DFT results

I2KLiO8 (R-3m, no. 166), pressurized to 5 GPa by DFT (PBE) -> volume 14.7 Å³/atom
L10 PtZn, under biaxial strain of -3.6% in the (001) plane by DFT (PBEsol) -> volume 13.6 Å³/atom [lab value: unstrained PtZn (P4/mmm): volume = 14.40 Å³/atom (diffraction)]
zirconium titanium niobium nitride (Zr2Ti2NbN5) (Immm, no. 71) by vdW-DF-cx -> volume 10.8 Å³/atom
vanadium nickel silicide (VNiSi) (F-43m, no. 216) by SevenNet-l3i5 (machine-learned potential) -> volume 13.7 Å³/atom
indium nickel zirconium fluoride (InNiZrF7) (Cmcm, no. 63) by PBE+U -> volume 15.1 Å³/atom
HLiO6P2 (R32, no. 155) by PBE+D3(BJ) -> volume 6.8 Å³/atom
Mg3Sb2 (P-3m1) by BLYP+D3(BJ) -> volume 25.0 Å³/atom [lab value: volume = 26.18 Å³/atom (diffraction)]
cadmium zinc selenide (CdZnSe2) (R3m, no. 160) by DFT (PBE) -> volume 26.6 Å³/atom